DFT results

Formula  Space group  observed  Functional  Volume per atom [Å^3/atom]
Cs2MgU2S6  C2/m  -  r2SCAN+rVV10  30.2
Ba2Ag3Te4  Cmce  -  r2SCAN+rVV10  29.1
lanthanum silver fluoride (LaAg6F12)  R-3  -  DFT-r2SCAN  15.8
C10H9O3N2Cl·H2O  P1  volume = 9.87 Å³/atom (118 K, diffraction)  r2SCAN+rVV10  9.4
Tl2AgPdCl6  I4/m  -  r2SCAN+rVV10  24.5
europium silicide (EuSi2)  I41/amd  EuSi2 (P6/mmm): volume = 21.24 Å³/atom (diffraction)  DFT-r2SCAN  20.8
Cs3AgCu2Cl8  C2/m  -  r2SCAN+U+rVV10  29.4
Ti2W  I4/mmm  -  DFT-r2SCAN  16.6
C28H24Cu2N6O12  P-1  -  r2SCAN+rVV10  9.3
intermetallic HfCoRhZn  F-43m  -  DFT-r2SCAN  14.4
AlHI  P-1  -  r2SCAN+rVV10  24.8
AlMoSbO6  P-31c  -  DFT-r2SCAN  10.5
KHSO5·H2O  C2/c  -  r2SCAN+rVV10  11.4
TaV2Sn  P4/mmm  -  DFT-r2SCAN  16.4
strontium chromium germanide (SrCr6Ge6)  Amm2  -  DFT-r2SCAN  16.6
intermetallic Sr4Au3In  Pmm2  -  DFT-r2SCAN  30.9
intermetallic RbKSn2Bi2  P3m1  -  r2SCAN+rVV10  38.9
palladium indium phosphide (Pd8In2P)  P4/mmm  -  DFT-r2SCAN  15.7
K2NbO2F3  Pnma  K2NbO2F3 (Pna21): volume = 16.11 Å³/atom (293 K, diffraction)  DFT-r2SCAN  16.1
intermetallic SrAu2  Imma  volume = 24.15 Å³/atom (diffraction)  DFT-r2SCAN  24.7
intermetallic Nb2NiPt9  P4/mmm  -  DFT-r2SCAN  15.3
sodium indium neptunium bromide (NaIn2NpBr6)  R3  -  r2SCAN+U  36.4
PdCu3Al2  C2/m  -  DFT-r2SCAN  13.0
intermetallic PdBi  P21/c  PdBi (P63/mmc): volume = 22.04 Å³/atom (diffraction)  DFT-r2SCAN  21.4